DFT results

CuInS2 (P2/m); r2SCAN; atomic volume: 22.0 Å^3/atom; vs measured: CuInS2 (I-42d): volume = 21.04 Å³/atom (diffraction)
YPt (#63); r2SCAN; atomic volume: 22.1 Å^3/atom
PtTe₅ (#164); r2SCAN+rVV10; atomic volume: 28.6 Å^3/atom
Cu₄MgNb₂Te₈ (#121); r2SCAN; atomic volume: 29.9 Å^3/atom
NiSnSe (#198); r2SCAN+rVV10; atomic volume: 18.3 Å^3/atom
LiGaGe₂N₄ (#121); HSE06; atomic volume: 10.8 Å^3/atom
K₁₀Cd₄Si₄O₁₇ (#161); r2SCAN+rVV10; atomic volume: 16.2 Å^3/atom
ScAl4Ti5N10 (P3m1); r2SCAN; atomic volume: 10.1 Å^3/atom
CaAlO(BO₃) (#37); HSEsol; atomic volume: 12.7 Å^3/atom; vs measured: volume = 12.89 Å³/atom (diffraction)
Ba₂SbO₄ (#139); PBEsol; atomic volume: 16.9 Å^3/atom
CdHfN₂ (#156); r2SCAN; atomic volume: 13.6 Å^3/atom
KNbWO₆ (#216); r2SCANh; atomic volume: 13.1 Å^3/atom